Computed values

compound; symmetry; system; measured; functional; remark; result
Ag2InAsTe4; I-4; -; -; GGA-PBEsol; -; energy of formation -0.01 eV per atom
AgBSi4N4; P-43m; -; -; BLYP; without LO-TO splitting; top optical phonon 1190 cm⁻¹
cubic LaCuO3; -; at 8 GPa; -; vdW-DF3-opt2; -; density of states within about 0.2 eV of the Fermi level 0.216 states/eV per atom
Rb2LaBiS4; P2/m; at 2 GPa; -; HSE; -; "longest distance from Bi to its first shell of neighbours 2.842 Å; change in volume -4.347 %"
FeCoPtNi; Pmmm; -1% biaxial strain in the (001) plane; -; GGA-PBEsol; -; theoretical band gap 0.00 eV
CoPd2; Immm; +2.25% biaxial strain in the (001) plane, other dimensions held; -; GGA-PBEsol; -; "mean distance to the nearest neighbour 2.648 Å; shortest distance from Co to its first shell of neighbours 2.681 Å; longest distance from Co to its first shell of neighbours 2.740 Å"
Cd3Mg3S2Se4; P3m1; -1% uniaxial strain along [11-20]; -; HSE; -; volume 26.3 Å³ per atom
Ba6HfTi3O14; Amm2; -; -; MACE-MPA-0+D3(BJ) (machine-learned potential); -; energy of formation -3.30 eV per atom
Ge2SiC; R3m; -; -; r²SCAN+SOC; -; energy of formation 0.43 eV per atom
TiSn2Se6; R-3; on the lattice of TiSn2S6; -; r²SCAN+D3(BJ); -; theoretical band gap 0.00 eV
CdCN2; R-3m; -; volume = 13.10 Å³/atom (diffraction); rev-vdW-DF2; -; volume 13.4 Å³ per atom
La4SnPTe2; P2/m; -; -; PBEsol+SOC; -; density of states within about 0.2 eV of the Fermi level 0.392 states/eV per atom
Fe6Pt5Ni; Immm; -; -; EAM (force field); -; volume 12.5 Å³ per atom
Li2MgSiS2Te2; C2; -; -; r²SCAN; -; lowest optical phonon at the zone centre (negative if imaginary) 68.77 cm⁻¹
CuNb2O6; P4_2/mnm; -; -; HSE; -; net moment 0.11 μB per atom
Nb4CoPt3Al4; Pm; -1.6% uniaxial strain along [010]; -; PET-OMAD-S (machine-learned potential); -; volume 15.2 Å³ per atom